Simulation summary

Crystal  Symmetry  System  Method  Remark  Result  measured
spessartine (Mn3Al2Si3O12)  -  -  BEEF-vdW  -  spin magnetic moment of Mn 4.30 μB  -
cubic LaB6  Pm-3m  -  r²SCAN  -  heat of formation -0.63 eV per atom  formation enthalpy -400 kJ/mol (cubic hexaboride)
rock-salt LiH  -  r²SCAN-relaxed geometry  HSE06  -  theoretical E_gap 3.97 eV  -
orthorhombic V2C  -  -  HSE06+D3  -  atomic volume 10.2 Å^3/atom  volume 10.99 Å³/atom (diffraction)
cubic CsPbCl3  -  -  r2SCAN+rVV10  -  atomic volume 35.6 Å^3/atom  volume 35.22 Å³/atom (diffraction)
orthorhombic BaV2O6·H2O  P2_12_12_1  -  PBE+U  -  elastic stiffness constant C33 21.6 GPa; elastic stiffness constant C44 10.1 GPa; elastic stiffness constant C66 22.3 GPa  -
tetragonal CeC2  I4/mmm  -  HSE06  -  heat of formation -0.24 eV per atom  formation enthalpy -97.1 kJ/mol, or -0.335 eV/atom (tetragonal, 298 K)
rhombohedral SbI3  R-3  -  PBE0  -  length of lattice vector a 7.833 Å; cell length c 22.743 Å  a = 7.485, c = 20.93 Å (trigonal (red), AsI3 type, 298 K, X-ray powder diffraction)
orthorhombic KH3Se2O6  Pbcn  structure relaxed with r2SCAN+rVV10  G₀W₀@r2SCAN  -  theoretical E_gap 7.62 eV  optical gap 4.88 eV (single crystal, 293 K, optical absorption edge)
gray As  R-3m  -  BLYP  it relaxed far from the starting structure  theoretical E_gap 1.67 eV  As (Cmce): band gap 0.29 eV (quoted from a scanning tunnelling study)
hexagonal La2O2S  P-3m1  -  BLYP  -  length of lattice vector a 4.120 Å; cell length c 7.077 Å  a = 4.04, c = 6.89 Å (Ce2O2S type)
double perovskite Ba2CoWO6  -  -  B3LYP  -  theoretical min. direct gap 3.75 eV  -
hexagonal ReB4  P6_3/mmc  -  HSE06+D3  -  atomic volume 7.7 Å^3/atom  -
CeCo3B2  P6/mmm  -  rVV10  -  spin magnetic moment of Ce 0.00 μB; spin magnetic moment of Co 0.00 μB  -
monoclinic Ag2MoI4O14  C2/c  -  PBE0  -  atomic volume 15.4 Å^3/atom  volume 14.80 Å³/atom (293 K, diffraction)
γ-Ge3N4  Fd-3m  -  HSEsol  -  theoretical E_gap 3.45 eV  -
calcite-type MnCO3  -  -  r2SCAN+U  -  spin magnetic moment of Mn 4.31 μB  ordered moment 5 μB (calcite, for Mn)
AlB2-type MgB2  P6/mmm  -  LDA  the same as without the splitting, since it is a metal in LDA  highest Γ-point phonon frequency including LO-TO splitting 708 cm-1  -
Eu  Im-3m  -  r2SCAN+rVV10  -  cohesive energy per atom 2.40 eV per atom  Eu (bcc, Im-3m): cohesive energy 43 kcal/mol (atomization enthalpy at 298 K)
trigonal TiBr2  P-3m1  -  r²SCAN  in its own antiferromagnetic order  magnetization M 0.00 Bohr magnetons per atom  -
zinc-blende GaSb  F-43m  -  HSEsol  -  atomic volume 28.1 Å^3/atom  -
cubic ZrW2O8  P2_13  -  HSE06  -  theoretical min. direct gap 5.34 eV  optical gap 4.0 eV (at an unstated temperature)
matlockite-type SrClF  P4/nmm  -  B3LYP  -  theoretical min. direct gap 7.68 eV  -
orthorhombic BiMn2O5  Pbam  -  optB86b-vdW  -  spin magnetic moment of Mn 2.97 μB  -
cubic YbAs  Fm-3m  -  OFR2  -  magnetization M 0.00 Bohr magnetons per atom  -
tetragonal KO2  I4/mmm  -  revPBE+D3  -  length of lattice vector a 3.964 Å; cell length c 6.785 Å  a = 5.7 Å (C11, CaC2 type, face-centred tetragonal cell)
rhombohedral B4C  -  -  BEEF-vdW, with its ensemble's spread  -  heat of formation -0.04 eV per atom  formation enthalpy -72 kJ/mol (rhombohedral, 298 K)
cubic RhAs3  Im-3  -  LDA  -  heat of formation -0.47 eV per atom  -
type-II clathrate Na3Si17  -  -  rVV10  -  length of lattice vector a 14.855 Å  a = 14.717 Å (single crystal, X-ray diffraction from)
rhombohedral CsIO3  R3m  r²SCAN-relaxed geometry  QSGW with the vertex  -  theoretical min. direct gap 6.03 eV  band gap 4.2 eV (powder)
sulvanite Cu3NbS4  P-43m  -  SCAN  -  theoretical E_gap 1.84 eV  -
Tm2CdS4 thiospinel  -  -  SCAN  -  atomic volume 24.2 Å^3/atom  -